DFT results

HSE06 predicts that ordered GaSb0.5P0.5 (No. 115) has an average volume per atom of 24 Å³ per atom.
r2SCAN gives Mn5Ge3 (P63/mcm) an average volume per atom of 14 Å³ per atom.
Experimentally, BaSr2Mn2Si4O14 (C2) has a volume of 12.64 Å³/atom (diffraction). r2SCAN predicts that BaSr2Mn2Si4O14 (No. 5) has an average volume per atom of 13 Å³ per atom.
r2SCAN+rVV10 gives LaCuIn (No. 189) an average volume per atom of 23 Å³ per atom.